Computed values

Compound, Symmetry, Case, Functional, Remark, Result, experimental value
rubidium sodium lithium telluride RbNaLi₂Te₂, No. 99, -, DFT (LDA), -, volume 27.7 Å³/atom, -
intermetallic Nb₂Pd₃, No. 71, "+3% strain along [010], no Poisson relaxation", DFT (r2SCAN), without LO-TO splitting, top optical phonon 190 cm-1, -
strontium tin oxide SrSnO₃, No. 74, -, LC-ωPBE, -, calculated band gap 9.24 eV, "SrSnO3 (perovskite, Pnma): optical gap 4.06 eV"
intermetallic ZrTiAu, No. 107, -, RPA@r2SCAN, -, energy of formation -0.39 eV/atom, -
In₂Al₂N₃As, No. 25, -, optB88-vdW, -, volume 16.0 Å³/atom, -
tetragonal GeO₂, -, uniaxially strained by -2% along [110], DFT (LDA), -, calculated smallest direct gap 2.039 eV, "unstrained GeO2 (rutile, P42/mnm): band gap 4.6 eV (single crystal, spectroscopic ellipsometry)"
barium zirconium oxide BaZrO₃, No. 140, under +3% shear between [110] and [001], DFT (r2SCAN), -, mean distance to the nearest neighbour 2.263 Å; shortest distance from Zr to its first shell of neighbours 2.104 Å; longest distance from Zr to its first shell of neighbours 2.105 Å, -
alpha-Ga₂O₃, -, -, hybrid DFT (HSE06), -, calculated band gap 4.63 eV, "band gap 5.1 eV (α, corundum)"